Calculated properties

[r²SCAN+D3(BJ)] Nb2CSTe (P3m1): theoretical electronic band gap = 0.00 eV
[HISS] TiNiSb (F-43m): theoretical electronic band gap = 0.00 eV
[sX-LDA] CdHgS2, (100) film, slab thickness ca. 10 Å, Miller indices {110} referred to the underlying cubic lattice: theoretical electronic band gap = 1.62 eV
[HISS] RuIn3, (100) film, approx. thickness 10 Å, Ga instead of the outermost In: theoretical electronic band gap = 0.00 eV
[HSE06 hybrid DFT] InGe (P4/mmm): theoretical electronic band gap = 0.00 eV
[r2SCAN meta-GGA] silver antimony ditelluride (C2/m): theoretical electronic band gap = 0.00 eV; vs observed: AgSbTe2 (alloy, Fm-3m): band gap = 0.38 eV (infrared diffuse reflectance edge)
[DFT (PBEsol)] MgAs2, (001) film, approx. thickness 8 Å, P instead of the outermost As: theoretical electronic band gap = 0.91 eV
[RS-DDH] tetragonal scheelite bismuth vanadium tetraoxide (I41/a): theoretical electronic band gap = 3.50 eV
[HSE06 hybrid DFT] MgSc3Pd2, (110) film, about 12 Å thick, with Li for the outermost Mg: theoretical electronic band gap = 0.00 eV
[DFT-LDA] scheelite-type barium molybdate(VI) (I41/a), (001) facet, slab thickness = 6.3 Å: theoretical electronic band gap = 4.03 eV; vs observed: bulk BaMoO4 (scheelite, I41/a): optical gap = 4.3 eV (powder, solid-state synthesis at 900 C, crystallite size 154 nm, UV-Vis absorption)
[r2SCAN meta-GGA] L21 TiMn2Ge (remark: doubtful): theoretical electronic band gap = 0.00 eV
[HSE12] Y3AsS2(11-20) (P-3m1), slab thickness = 3.9 Å: theoretical electronic band gap = 0.00 eV
[PBEsol+DMFT] ZnSc2Ni (P4/mmm): theoretical electronic band gap = 0.00 eV
[DFT (PBEsol)] CdHgO2(11-20) (R-3m), slab thickness = 5.2 Å: theoretical electronic band gap = 0.98 eV
[MS1] PbSnSSe (R3m), (11-20) surface, 6.3 Å film (remark: doubtful: the cells may differ in a second way, such as a distortion that only some of them made, so their differences needn't come from the stated change): theoretical electronic band gap = 0.64 eV
[HSE06+D3(BJ)] Mg5HgO6 (C2/m): theoretical electronic band gap = 3.07 eV
[HSE06 hybrid DFT] HfTa4Si3(100) (I4/mcm), slab thickness = 10.0 Å: theoretical electronic band gap = 0.00 eV
[HSE06 hybrid DFT] Zr3Au(110) (P4/mmm), slab thickness = 9.0 Å: theoretical electronic band gap = 0.00 eV; vs observed: bulk Zr3Au (Pm-3n): band gap = 0 eV (a metal, no gap)
[vdW-DF2] NbCo (P21/m): theoretical electronic band gap = 0.00 eV
[r²SCAN+rVV10] sodium chromate(VI) (I-42m), (100) facet, slab thickness = 11.0 Å: theoretical electronic band gap = 2.97 eV
[r²SCAN+rVV10] MgCdSSe (Pmn21): theoretical electronic band gap = 1.93 eV
[HSE06 hybrid DFT] Nb3TaC3 (Cmcm): theoretical electronic band gap = 0.00 eV
[r2SCAN meta-GGA] NaSrBi (P-62m), (10-10) surface, 21.6 Å film: theoretical electronic band gap = 0.63 eV
[HSE06 hybrid DFT] InAl2P2As(10-10) (P63mc), slab thickness = 3.5 Å: theoretical electronic band gap = 2.63 eV
[HSE06 hybrid DFT] lithium orthoantimonate (P2/c): theoretical electronic band gap = 5.17 eV
[HSE06 hybrid DFT] SrMgPd2Ga(100) (I-4m2), slab thickness = 8.4 Å: theoretical electronic band gap = 0.00 eV
[HSEsol] NaCl-type plutonium bismuthide (remark: not the ground state): theoretical electronic band gap = 0.00 eV
[HSE06+D3(BJ)] NbW4S10 (Cm), sheet, 1-layer slab: theoretical electronic band gap = 0.00 eV
[HSE12+SOC] LaAg2Zn(11-20) (R-3m), slab thickness = 6.9 Å: theoretical electronic band gap = 0.00 eV
[r²SCAN+D3(BJ)] discandium trisulfide (P-3m1), sheet, 3-layer slab: theoretical electronic band gap = 2.03 eV; vs observed: bulk Sc2S3 (Fddd): band gap = 2.8 eV
[r²SCAN+D3(BJ)-ATM] Hf3Pd5(110) (P4/mmm), slab thickness = 9.6 Å: theoretical electronic band gap = 0.00 eV
[DFT (PBEsol)] LaAg3Sb2 (P-3m1), (10-10) surface, 4.0 Å film: theoretical electronic band gap = 0.00 eV